First-principles data

Within OFR2, a Bi-on-As substitution (site 1 of 3) in rhombohedral As3Ga5PSb in R3m, no. 160 (substituted fraction x = 1/12) is found to have a calculated HOMO-LUMO gap of 0.000 eV. Within PBEsol, hexagonal Rh5Ru7 in P-6m2, no. 187 is found to have a density of states within about 0.4 eV of the Fermi energy of 1.027 states/eV per atom. Within r²SCAN, Zn substituting for In in K2TlInO4 in P2/m (1 in 4) is found to have a total spin moment ms of the cell of 1 μB and a largest local magnetic moment (spin contribution) of 0.193 μB. The (100) surface of Zr2VN2 in C2/m (9.0 Å film) was studied in PBEsol, where its density of states within about 0.2 eV of the Fermi energy equals 0.691 states/eV per atom and its spin polarisation in the vicinity of the Fermi level equals 23.44 %. rhombohedral N3Ti4 in R-3m, no. 166 was studied in MACE-MPA-0 (machine-learned potential) (remark: doubtful: the cell is unstable against strain in DFT), where its C44 equals 47.28 GPa, its Poisson's ratio (Hill) equals 0.319, its longitudinal sound speed in the polycrystalline material equals 8.110 km/s, its polycrystalline shear wave velocity equals 4.180 km/s and its Debye temperature from elastic constants equals 631.6 K. An Ir-on-vanadium substitution in alpha-Cu3O8V2 (substituted fraction x = 1/4) was studied in HSE06 (remark: doubtful), where its calculated maximum bandgap in the neighbourhood of the Fermi energy equals 1.821 eV, its calculated HOMO-LUMO gap equals 1.821 eV, its total spin moment ms of the cell equals 2 μB and its largest local magnetic moment (spin contribution) equals 0.758 μB. In experiments on undoped Cu3O8V2 (P-1), the band gap is 2.18 eV (powder, diffuse reflectance). A Ti-on-Au substitution in A15 AuTa3 (substituted fraction x = 1/8) was studied in HSE06, where its density of states within about 0.4 eV of the Fermi energy equals 0.759 states/eV per atom. Within PET-OMat-S (machine-learned potential), rhombohedral Ag2Cu3 in R-3m, no. 166 is found to have a volume per atom of 14.4 A^3/atom. rhombohedral AlCu2Sc4Zn in R-3m, no. 166 was studied in TASK, where its density of states within about 0.2 eV of the Fermi energy equals 0.579 states/eV per atom. The (101) surface plane of tetragonal Al8Si in I4/mmm, no. 139 (14.4 Å slab) was studied in HSE12, where its calculated band gap Eg equals 0.00 eV. Within HSE06, hexagonal Hf6PSi2 in P-62m, no. 189 is found to have a density of states within about 0.2 eV of the Fermi energy of 0.208 states/eV per atom. Zr3TeSe5 in Cm was studied in r2SCAN+rVV10, where its a equals 14.31 Å, its lattice parameter b equals 3.824 Å, its c-axis lattice parameter equals 9.185 Å, its density equals 5.479 g/cc, its mean distance to the closest neighbouring atom equals 2.701 Å and its mean interatomic distance between tellurium and its 3 nearest neighbouring atoms equals 2.906 Å. Within r2SCAN+SOC, the (101) surface plane of tetragonal Mo2Ti3Zn in P4/mmm, no. 123 (6.0 Å slab) is found to have a calculated band gap Eg of 0.00 eV. A neutral Zn vacancy in Sc4IrNi2Zn in R-3m (32-atom cell, from the pure elements) was studied in r²SCAN, where its formation energy E_f equals 0.97 eV. Within HSE06, a neutral Cu-on-In antisite in hexagonal CuIn in P6_3/mmc, no. 194 (simulation box of 24 atoms) is found to have a density of states within about 0.4 eV of the Fermi energy of 0.296 states/eV per atom. Within r2SCAN+SOC, a Cd-on-Al substitution in tetragonal Al2Co in P4/mmm, no. 123 (substituted fraction x = 1/16) (remark: doubtful: it includes the strain energy of another functional's geometry) is found to have a substitution energy E_sub of 1.18 eV.